Computed values

HSE06 run on Bi2O3 [Pccn] finished: V/N = 19.2 Å³/atom; vs experimental value: volume 17.62 Å³/atom (293 K, diffraction)
r2SCAN run on Tb2Rh3Ge [R-3m] finished: V/N = 17.6 Å³/atom